Simulation summary

When Ba1 Nb2 O6 in C2/m, monoclinic is calculated with HSE06 hybrid DFT, the calculated E_gap is 5.00 eV. Experimentally, Ba1 Nb2 O6 (C2221) has a band gap of 3.77 eV (powder, diffuse reflectance).
When Ag1 O4 Rb2 Ta1 in P4/mmm, tetragonal is calculated with HSE06 hybrid DFT, the calculated E_gap is 3.53 eV.
We ran HSE06 hybrid DFT on Au3 Cu4 O12 Pb1 in Im-3, cubic and found that its calculated E_gap is 0.25 eV.
When Cu3 P1 in P6_3/mmc, hexagonal is calculated with r²SCAN+rVV10, the calculated E_gap is 0.00 eV.
When Cu6 I13 O4 Rb3 Y4 in Pmma, orthorhombic is calculated with r2SCAN meta-GGA, the calculated E_gap is 2.37 eV.
When TlHoTe2 in R-3m is calculated with HSE06 hybrid DFT (remark: 4f levels left out), the calculated E_gap is 0.96 eV.
We ran HSE06 hybrid DFT on Be1 Ge1 N2 in Pna2_1, orthorhombic and found that its calculated E_gap is 5.03 eV. Experimentally, Be1 Ge1 N2 (Pmc21) has a band gap of 4.9 eV (powder, diffuse reflectance).
When chalcopyrite CuBSe2 is calculated with r²SCANh, the calculated E_gap is 2.30 eV.
When Cu19 I1 Sn20 in R-3m, rhombohedral is calculated with r²SCAN+rVV10, the calculated E_gap is 0.00 eV.
We ran HSE06 hybrid DFT on As2 Ge1 in Pbam, orthorhombic and found that its calculated E_gap is 1.46 eV. Experimentally, it has a band gap of 1.06 eV.
When NaSn2O3(OH)3 in Cm is calculated with HSE06 hybrid DFT, the calculated E_gap is 4.54 eV.
When Br1 Ga1 Se1 in P3m1, trigonal is calculated with HSE06 hybrid DFT, the calculated E_gap is 2.60 eV.
We ran HSE06 hybrid DFT on Bi1 La1 O6 Sc2 in Pmc2_1, orthorhombic and found that its calculated E_gap is 4.51 eV.
When Ca1 O5 Zr2 in Cmcm, orthorhombic is calculated with r2SCAN meta-GGA, the calculated E_gap is 4.86 eV.
When Ba3 O9 W2 in R-3c, rhombohedral is calculated with HSE06 hybrid DFT, the calculated E_gap is 5.02 eV.
When TiCoGa4Si in P4/mmm is calculated with r2SCAN meta-GGA, the calculated E_gap is 0.00 eV.